When Ca2RuH6 (Fm-3m) is calculated with HSE06, the calculated VBM–CBM gap is 3.92 eV.

We ran r2SCAN+U on iron(II) diphosphate (P-1, #2) and found that its formation enthalpy is -2.23 eV atom⁻¹.

We ran HSE06 with spin-orbit coupling on Mg3SbN (Pm-3m) and found that its calculated VBM–CBM gap is 1.27 eV. Experiment gives Mg3SbN (Pm-3m) a smallest direct gap of 1.3 eV (film, 295 K, optical absorption onset).

We ran r2SCAN+rVV10 on Ag2CdSiO4 (Pmn21, #31) and found that its mass density is 6.34 g cm⁻³, its E_compound − E_competing phases is 51 meV/atom and its energy of cohesion is 4.50 eV atom⁻¹.

When ScNi3 (Pmc21, #26) is calculated with r2SCAN, the cell volume per atom is 12.8 Å³ per atom.

We ran r2SCAN+U on Ni5OF8 (P-1, #2) and found that its cell volume per atom is 11.1 Å³ per atom.

When Lu6Y5AgO18 (P-1) is calculated with r2SCAN, the formation enthalpy is -3.44 eV atom⁻¹.

When a (0001)-oriented surface of ScTe2 (P-3m1, #164) is calculated with LDA, the specific surface energy is 0.18 J m⁻².

We ran r2SCAN on a (02-21)-oriented surface of Ni2Ga3 (P-3m1, #164) (NSP calculation) and found that its specific surface energy is 1.51 J m⁻².

We ran HSEsol on C3H6B5P5O20 (P21) and found that its calculated minimum direct band gap is 6.80 eV, its mass density is 2.49 g cm⁻³ and its E_compound − E_competing phases is 35 meV/atom.

We ran HSE06 on half-Heusler ZrIrAs (F-43m) and found that its calculated VBM–CBM gap is 1.06 eV.

When kesterite copper zinc tin selenide is calculated with the study of doping limits (r2SCAN, against HSE06's band edges), the n-type pinning energy below the CBM is 0.17 eV and the VBM-referenced Fermi energy at the hole-doping limit is 0.12 eV.

When Al3SbTe3 (R3m, #160) is calculated with DD-RSH-CAM with spin-orbit coupling, the calculated VBM–CBM gap is 1.44 eV.

When a (100)-oriented surface of LaAl2As3 (Cmc21, #36) is calculated with r2SCAN (remark: perhaps lowered by a distortion), the specific surface energy is 0.61 J m⁻².

We ran r2SCAN on K3W2O7 (I4/mmm) and found that its cell volume per atom is 13.6 Å³ per atom.

When Sm2Pt2In (P4/mbm) is calculated with r2SCAN (remark: 4f moments left out), the net spin moment is 0.00 μB/atom.

When a (10-1)-oriented surface of Ir4Si3As2Te3 (C2, #5) is calculated with r2SCAN+rVV10, the specific surface energy is 1.59 J m⁻².

When Ba7Al2Se9 (P312, #149) is calculated with r2SCAN+rVV10, the cell volume per atom is 35.7 Å³ per atom.

We ran r2SCAN+U on MoO(OH) (Pnma, #62) and found that its elastic shear modulus is 51 GPa and its Young's modulus (Y) is 135 GPa.

When a (112)-oriented surface of Ba4As2Te (I-42d, #122) is calculated with r2SCAN+rVV10, the specific surface energy is 0.65 J m⁻².

When Ba2Nb7O10 (I4/mmm, #139) is calculated with r2SCAN, the cell volume per atom is 13.9 Å³ per atom.

When Ba18Y11BiMo6O54 (C2/m, #12) is calculated with r2SCAN, the mass density is 6.07 g cm⁻³, the E_compound − E_competing phases is 25 meV/atom and the energy of cohesion is 6.11 eV atom⁻¹.

We ran r2SCAN+rVV10 on Ti3Te2 (I4/mmm, #139) and found that its net spin moment is 0.00 μB/atom.

We ran r2SCAN on Rb17Na6InAl8F48 (Immm, #71) and found that its bulk modulus B is 47 GPa.